Computed values

Calculations on rock-salt TlBr [Fm-3m] with DFT-LDA yield a calculated lowest direct bandgap of 2.066 eV. In the lab, TlBr (CsCl structure, Pm-3m) shows a smallest direct gap of 3.02 eV (4.2 K, X6+ to X6-).
Calculations on AlSb [F-43m] (-2.4% uniaxial strain along [110], other dimensions held) with GW (G0W0 from PBE) yield a calculated lowest direct bandgap of 2.375 eV. As measured, unstrained AlSb (F-43m) has a smallest direct gap of 2.3 eV.